Q: What does DFT-r2SCAN give for the (010) surface of SiO2 (Pna21) (14.2 Å film)?
A: The conduction band minimum below the vacuum level is 3.76 eV.
In the lab, SiO2 (phase not stated) shows an electron affinity of 0.9 eV.

Q: What does r²SCAN0 give for ordered PbS0.5Se0.25Te0.25(11-20) (R3m, No. 160) (11.0 Å film)?
A: The conduction band minimum below the vacuum level is 3.41 eV.

Task: estimate the DFT-PBEsol result for the (001) surface of GeSiO4 (P21) (14.1 Å film).
Answer: conduction band minimum below the vacuum level 5.23 eV

Task: estimate the DFT-PBEsol result for columbite TiO2(010) (11.0 Å film).
Answer: conduction band minimum below the vacuum level 4.52 eV
Experimentally, TiO2 (phase not stated) has an electron affinity of 4.2 eV (approximate, solar cell photoanode).

Task: estimate the PBE0@PBE result for the (001) surface of KO4I (I41/a) (6.5 Å film).
Answer: conduction band minimum below the vacuum level 4.00 eV

Q: What does PBE+D3(BJ) give for rutile SnO2(001) (8.1 Å film)?
A: The conduction band minimum below the vacuum level is 6.07 eV.
In experiments on SnO2 (P42/mnm), the electron affinity is 4.3 eV.

Q: What does DFT-r2SCAN give for a nanosheet of Sb2Se3 (Pnma, No. 62) (2 layers)?
A: The conduction band minimum below the vacuum level is 4.18 eV.
As measured, Sb2Se3 (Pnma) has an electron affinity of 4.15 eV.

Task: estimate the DFT-PBEsol result for ordered Sb2Se0.5Te2.5(010) (Cm, No. 8) (8.5 Å film).
Answer: conduction band minimum below the vacuum level 4.11 eV

Q: What does DFT-PBE give for the (11-20) surface of SiGe (P3m1) (3.9 Å film, hydrogen-capped)?
A: The conduction band minimum below the vacuum level is 2.85 eV.

Q: What does DFT (LDA) give for a sheet of orthorhombic GeS (Pnma) (2 layers)?
A: The conduction band minimum below the vacuum level is 3.77 eV.
In experiments on GeS (Pnma), the electron affinity is 4.11 eV (photoemission ionisation energy minus band gap).

Q: What does DFT-PBE give for GaAlO3(0001) (R-3, No. 148) (17.7 Å film)?
A: The conduction band minimum below the vacuum level is 2.85 eV.

Task: estimate the DFT-PBEsol result for a nanosheet of ordered Al0.625Ga0.375Te0.5Se0.5 (remark: doubtful).
Answer: conduction band minimum below the vacuum level 3.93 eV

Task: estimate the r²SCAN+rVV10 result for a sheet of 3R-WS2 (R3m) (2 layers) (remark: doubtful).
Answer: conduction band minimum below the vacuum level 3.91 eV

Task: estimate the DFT-PBEsol result for ordered Mg0.5Zn0.5O(11-20) (R3m, No. 160) (9.7 Å film).
Answer: conduction band minimum below the vacuum level 3.69 eV

Q: What does DFT-PBEsol give for ordered Zr0.5Ti0.5O2(100) (I-4m2, No. 119) (9.7 Å film)?
A: The conduction band minimum below the vacuum level is 4.03 eV.

Task: estimate the r²SCAN+D3(BJ) result for a nanosheet of InS (P63/mmc, No. 194) (1 layer).
Answer: conduction band minimum below the vacuum level 4.35 eV